First-principles data

Within optB88-vdW, rhombohedral HfSiC₂ (space group No. 160) is found to have a formation energy of -0.16 eV/atom. Within PET-OMat-S (machine-learned potential), HfZn3 (space group Fm-3m) is found to have a formation energy of -0.07 eV/atom. rock-salt CsF (space group Fm-3m) was studied in DFT-LDA, where its average volume per atom equals 24.5 Å³/atom. Experimentally, CsF (Fm-3m) has a volume of 27.11 Å³/atom (diffraction). cubic perovskite potassium metatantalate was studied in GW (G0W0 from PBE), where its computed band gap Eg equals 3.39 eV. Experiment gives it a band gap of 3.5 eV (n-type). cubic lithium fluoride (space group No. 225) was studied in DFT (PBE), where its electron band mass equals 0.86 m_e. tetragonal HfTiSi₂ (space group No. 123) was studied in r2SCAN meta-GGA, where its average volume per atom equals 17.9 Å³/atom. hexagonal AgAl (space group No. 187) was studied in DFT (PBE), where its average volume per atom equals 17.0 Å³/atom. Experimentally, AgAl (R-3m) has a volume of 17.18 Å³/atom (diffraction). Within DFT (PBEsol), cubic Mg₃PbS₄ (space group No. 221) is found to have a crystal density of 4.239 g/cm^3, an avg. NN distance rNN of 2.714 Å, a unit-cell parameter a of 5.428 Å, an average distance between Pb and its 6 nearest neighbours of 2.714 Å and an average distance between Mg and its 6 nearest neighbours of 2.714 Å. trigonal SrZn₂Sb₂ (space group No. 164) ((0001) in-plane biaxial strain of +4.5%) was studied in WC (remark: doubtful), where its average DOS within approximately ±0.2 eV of the Fermi level equals 0.086 states/eV per atom. trigonal AlBNP (space group No. 156) (uniaxially strained by +0.5% along [112̄0]) was studied in DFT (PBE), where its computed band gap Eg equals 1.27 eV. rutile magnesium difluoride was studied in DFT (PBEsol), where its computed band gap Eg equals 6.87 eV. Experiment gives it a band gap of 12.4 eV (reflectance). cubic LiMgPdSn (space group No. 216) was studied in optB88-vdW, where its average volume per atom equals 17.5 Å³/atom. Measurements on it find a volume of 16.54 Å³/atom (diffraction).